First-principles data

## HfTiO4 (space group Pc)
PBEsol results
volume: 10.7 Å³ per atom

## alpha-V2O5 (space group Pmmn)
MACE-MPA-0+D3(BJ) (machine-learned potential) results
volume: 13.1 Å³ per atom
observed: volume = 12.80 Å³/atom (292 K, diffraction)

## LiGe2N3 (space group Cmc2_1)
PET-OMAD-S (machine-learned potential) results
volume: 11.1 Å³ per atom

## NiO2 (space group Fd-3m)
vdW-DF2 results
volume: 11.2 Å³ per atom